As2 Cu1 Ga3 Se2 (P-4m2, tetragonal); r2SCAN0; volume: 22 Å³/atom
Pb3 Se2 Te2 Zn1 (R-3m, rhombohedral); r2SCAN meta-GGA; volume: 29 Å³/atom
Al1 Ga1 Li2 S1 Se3 (P1, triclinic); MACE-MPA-0 (machine-learned potential); volume: 23 Å³/atom
As2 Mn1 Ni1 Sr1 (I-4m2, tetragonal); DFT (PBEsol); volume: 19 Å³/atom
Cu1 Zn7 (Fmmm, orthorhombic), -1.5% isotropic strain within the (010) plane; r2SCAN meta-GGA; volume: 14 Å³/atom
MgScPdNi (F-43m); HSE06 hybrid DFT; volume: 16 Å³/atom
C4H4GaI3N2 (P-1, triclinic); rVV10; volume: 19 Å³/atom; vs expt.: volume 19.56 Å³/atom (123 K, diffraction)
ZnSb2O6 (C2/m), at 20 GPa; DFT (PBEsol); volume: 11 Å³/atom; vs expt.: ZnSb2O6 (P42/mnm) at ambient pressure: volume 11.19 Å³/atom (diffraction)
As3 K1 Mg4 (P4/mmm, tetragonal); r2SCAN meta-GGA; volume: 25 Å³/atom
Cs2 F5 Nb1 O1 Rb1 (I4mm, tetragonal); DFT (PBEsol); volume: 20 Å³/atom
Heusler TiPd2Al; DFT (PBEsol); volume: 15 Å³/atom
K1 N3 O6 Zn1 (R3, rhombohedral); DFT (PBEsol); volume: 12 Å³/atom
Cd1 Ga3 (Cmmm, orthorhombic), -1% [010] uniaxial strain; DFT (PBEsol); volume: 19 Å³/atom
Ge1 In6 Sr2 (P-3m1, trigonal); HSE06 hybrid DFT; volume: 28 Å³/atom
C12H8AgN5Te3 (C2, monoclinic); r2SCAN+D3(BJ); volume: 14 Å³/atom
Hg1 Mg1 Te4 Zn2 (Amm2, orthorhombic); r2SCAN meta-GGA; volume: 31 Å³/atom